DFT results

compound, symmetry, system, theory, remark, result, lab value
Lu8Te, P-62m, -, PBEsol, -, electronic DOS in a window of about ±0.4 eV centered on the Fermi energy 1.055 states/eV per atom, -
alpha-SnO, P4/nmm, -, PBE+D3, -, electronic DOS in a window of about ±0.2 eV centered on the Fermi energy 0.037 states/eV per atom, -
SSeW, P-6m2, "Bi replacing Se, substitution level 1/8", HSE06, -, calculated largest gap near EF 0.605 eV; calculated electronic gap between occupied and empty levels 0.000 eV, "SSeW (P3m1): optical gap 1.89 eV (film, 1 layer, 4 K, reflectance contrast and photoluminescence)"
F2H2K2Mg, I4/mmm, -, PBE+D3(BJ), without LO-TO splitting, maximum zone-center phonon frequency (no LO-TO splitting) 1102 1/cm, -